{"compound": "Ge2Te3", "space_group": "P-31m", "method": "Boltzmann equation in the hybrid HSE06+D3", "remark": "relaxed again to a c axis 9% shorter than its try's", "off-diagonal share of the lattice thermal conductivity at 300 K in an HSE06 BTE calculation [%]": 7.00, "mean relative phonon linewidth at 300 K (BTE, HSE06) [%]": 2.30}
{"compound": "eta-TiNi3", "space_group": "P63/mmc", "method": "r²SCAN", "formation enthalpy [eV/atom]": -0.47, "experiment": "formation enthalpy -169 kJ/mol (by direct synthesis calorimetry)"}
{"compound": "tetragonal NiBaS₂", "space_group": "P4/nmm", "method": "Meep, on r²SCAN+rVV10", "wire-grid polarizer extinction ratio at 365 nm [dB]": 9.0, "WGP transmittance at 365 nm [%]": 78}
{"compound": "monoclinic ZnAg₂SiTe₃S", "space_group": "Cm", "method": "r²SCAN's bands fitted to HSE06's (with spin-orbit coupling)", "energy gap Eg of the band structure used, at the HSE06+SOC level [eV]": 0.95}
{"compound": "tetragonal In₃AgAs₂S₂", "space_group": "P4̄m2", "method": "HSE", "valence band complexity factor Nv*K* from HSE06": 0.7, "hole mass mh along the lowest-mass direction with the HSE06 hybrid functional [m_e]": 0.54, "HSE06 hole effective mass along the heaviest direction [m_e]": 0.98, "smallest HSE06 direct gap between the top two valence bands near the band edge [eV]": 0.08, "assured HSE06 complexity factor for holes": 0.7, "assured hole DOS mass mdh calculated with the HSE06 hybrid functional [m_e]": 0.51}
{"compound": "monoclinic Ba₂S₃", "space_group": "P2₁/c", "method": "r²SCAN", "high-frequency dielectric constant ε∞ (r2SCAN)": 4.75}
{"compound": "tetragonal Al₅Pd₂Sr", "space_group": "P4mm", "method": "Meep, on r²SCAN", "contrast of the reticle's dense line/space pattern [%]": 94.5, "mask-induced best-focus difference between two pitches [nm]": 14.7}
{"compound": "rhombohedral ordered Sn₀.₂Ge₀.₈Te₀.₈Se₀.₂", "space_group": "R3m", "method": "AMSET without the carriers' screening of phonons (r²SCAN's bands fitted to HSE06's, with spin-orbit coupling)", "n-type Seebeck coefficient S (10¹⁹ cm⁻³, 600 K, AMSET) [μV/K]": -313, "intrinsic electron–polar-phonon scattering rate at 600 K [per ps]": 32.9, "Fröhlich scattering fraction for electrons in the impurity-free crystal at 600 K [%]": 73, "σ (AMSET, ne = 10¹⁹ cm⁻³, T = 600 K) [S/cm]": 306}